- Ta7W2ReSb2 [P-4m2]: r²SCAN+rVV10 shear modulus 101 GPa, Young's modulus 265 GPa
- (211) RbAuH3 surface [I4/mmm]: r²SCAN+rVV10 surface energy 0.4 J/m2
- pre-perovskite PTO, temperature: 300: DFT-r2SCAN lattice thermal conductivity in its best direction at 300 K by the Boltzmann equation in r2SCAN 2.77 W/(m K), mean lattice thermal conductivity with one isotope of each element at 300 K by the Boltzmann equation in r2SCAN 1.63 W/(m K), share of the heat-carrying phonons' scattering that is by four-phonon collisions at 300 K by the Boltzmann equation in r2SCAN 22.8 %, free path beyond which half of the heat is carried at 300 K by the Boltzmann equation in r2SCAN 3.6 nm, lattice thermal conductivity along a at 300 K by the Boltzmann equation in r2SCAN 1.05 W/(m K), lattice thermal conductivity along b at 300 K by the Boltzmann equation in r2SCAN 1.05 W/(m K); vs observed: PbTiO3 (P4mm): thermal conductivity 5.03 W/(m K) (300 K)
- Ba2NiUO6 [Fm-3m]: r²SCAN+U energy of formation -3.0 eV/atom
- Ga8Te7Se5 [P1]: r²SCAN+rVV10 shear modulus 20 GPa, Young's modulus 50 GPa
- (201) V-phase Sc2AlSi2 surface: DFT-PBEsol work function 4.1 eV
- chalcopyrite zinc silicon arsenide: r²SCANh calculated band gap 1.9 eV; vs observed: band gap 1.7 eV
- AgCdAlTe3 [C2221]: DFT-r2SCAN shear modulus 16 GPa, Young's modulus 43 GPa
- ZnBe4Se5 [R3m], temperature: 300, grain: 20: DFT-r2SCAN lattice thermal conductivity along c at 300 K by the Boltzmann equation in r2SCAN 16.17 W/(m K)
- Ni2Be3Si [P-3m1], (0001) surface, no spin: DFT-PBEsol surface energy 2.1 J/m2
- Sr4La4Al6WSiO24 [Cmmm]: DFT-r2SCAN shear modulus 128 GPa, Young's modulus 315 GPa
- Sr2HfZrSe2S4 [P21/c]: r²SCANh calculated least direct gap 1.92 eV, calculated band gap with spin-orbit coupling 1.82 eV, density 4.94 g/cm³, energy above competing phases 37 meV/atom
- MgMnGe [Pnma]: DFT-r2SCAN bulk modulus 69 GPa
- AlBO3 [C2/c]: r²SCAN+U calculated band gap 7.5 eV
- AlWO4 [Pmn21], (101) surface: r²SCAN+U surface energy 1.2 J/m2
- V2Mo2O11 [P1]: DD-r²SCANH with spin-orbit coupling calculated band gap 2.9 eV